Simulation summary

PBE0@PBE run on ferroelectric LiTaO3 in R3c, (11-20) surface, 7.7 Å film finished: valence band maximum below the vacuum level = 8.60 eV
DFT (PBEsol) run on monoclinic SnZnO3 in C2/m, #12 finished: conduction-band effective mass = 0.25 m_0
SCAN run on Ti8C2SeS in C222 finished: electronic density of states near the Fermi level (within about 0.4 eV) = 0.713 states/eV per atom, enthalpy of mixing ΔH_mix from the I-4m2 end members Ti4CS and Ti4CSe = -0.847 meV/atom
PET-OMAD-S+D3(BJ) (machine-learned potential) run on Ga2AlAs3 in Cm finished: formation energy = -0.29 eV atom⁻¹
r2SCAN+SOC run on rhombohedral PbTh in R-3m, #166, (11-20) face, 3.5 Å film finished: electron work function = 3.30 eV
DFT (PBEsol) run on monoclinic ordered In0.2Ga0.8Sb in Cm, #8 finished: cell parameter a = 7.589 angstrom, length of lattice vector b = 4.382 angstrom, length of lattice vector c = 18.09 angstrom
SevenNet-l3i5 (machine-learned potential) run on triclinic Zn4SnCdMg2O8 in P1, #1 finished: Hill-averaged shear modulus G_H = 20.25 GPa, Young's modulus (Voigt–Reuss–Hill average) = 56.93 GPa, maximum zone-centre vibrational frequency of the computational cell = 497.5 cm⁻¹, enthalpy of mixing ΔH_mix from the P1 end members MgCdZn2O4 and MgSnZn2O4 = -7.265 meV/atom, polycrystalline Poisson's ratio ν (Hill average) = 0.406, longitudinal sound speed in the polycrystalline material = 5.010 km s⁻¹
PBE+D3(BJ) run on hexagonal ordered Sr0.5Ca0.5O in P-6m2, #187, (11-20) face, 5.1 Å film finished: valence band maximum below the vacuum level = 2.42 eV
DFT (PBE) run on NaInO2 in R-3m, (10-10) surface, 5.7 Å film finished: mean nearest-neighbour (NN) spacing = 2.143 angstrom, film thickness t from the outermost nuclear positions = 9.088 angstrom, minimum interatomic distance = 1.989 angstrom
DFT (PBE) run on tetragonal TaKO3 in P4/mmm, #123, neutral O monovacancy (V_O) (site 1 of 2), under -1% of biaxial strain in the (001) plane, 30-atom cell finished: mean radial shift ⟨Δr⟩ of the defect's first neighbours (negative if inward) = 0.048 angstrom, maximum host-atom displacement = 0.093 angstrom
PET-OMat-S+D3(BJ) (machine-learned potential) run on triclinic Zn2Mg2Br3Cl5 in P1, #1 finished: Hill-averaged shear modulus G_H = 12.15 GPa, Young's modulus (Voigt–Reuss–Hill average) = 31.09 GPa, maximum zone-centre vibrational frequency of the computational cell = 321.4 cm⁻¹, enthalpy of mixing ΔH_mix from the C2/m end members MgZnCl4 and MgZnBr4 = 7.272 meV/atom, polycrystalline Poisson's ratio ν (Hill average) = 0.279
r2SCAN meta-GGA run on trigonal Mo3TiC2Si2 in P3m1, #156 finished: electronic density of states near the Fermi level (within about 0.4 eV) = 0.511 states/eV per atom
PBE+D3(BJ) run on 1T-TiTe2 in P-3m1, #164, sheet, 1 layer finished: formation energy = -0.55 eV atom⁻¹
MACE-MPA-0+D3(BJ) (machine-learned potential) run on AlTaO4 in Pbcn, neutral H interstitial, 48-atom cell, from the pure elements finished: defect formation enthalpy ΔH_f = -1.22 eV
r2SCAN meta-GGA run on Al2CS in R3m finished: formation energy = -0.62 eV atom⁻¹
DFT (PBE) run on tetragonal ZrSiS in P4/nmm, #129 finished: cell parameter a = 3.545 angstrom, length of lattice vector c = 8.187 angstrom, crystallographic density D_x = 4.886 g/cm³, mean nearest-neighbour (NN) spacing = 2.612 angstrom, average distance from Zr to its 9 nearest neighbors = 2.760 angstrom [experimental value: a = 3.546, c = 8.055 Å (tetragonal layered), density 4.96 g/cm³ (tetragonal, calculated from X-ray cell)]